Calculated properties

r²SCAN+rVV10 gives germanium arsenide (space group C2) a formation energy from the elements of 0.06 eV per atom.
r²SCAN gives LaCrS3 (space group Pnma) a volume per atom of 19.8 Å³/atom.
GGA-PBE predicts that caesium tetrafluorobromate (space group I4/mcm) has a volume per atom of 24.0 Å³/atom.
HSE predicts that VBa2SeS4 (space group P-1) has a calculated electronic band gap of 2.05 eV.
r²SCAN gives AgUOsO6 (space group P21) a total magnetic moment per atom of 0.00 Bohr magnetons per atom.
When Fe7Pb7F34 (C2/m) is measured, the volume is 14.24 Å³/atom (diffraction). r²SCAN+U gives Fe7Pb7F34 (space group P-1) a volume per atom of 14.2 Å³/atom.
r²SCAN predicts that Li3LuIn2Pb2 (space group Pmmm) has a ρ_calc of 7.40 g/cm3, an energy relative to competing phases of 112 meV/atom, an atomization energy per atom of 2.73 eV per atom and a N(EF) of 0.36 per eV per atom.
r²SCAN predicts that RhLu4LiSi4 (space group P21/m) has a total magnetic moment per atom of 0.09 Bohr magnetons per atom.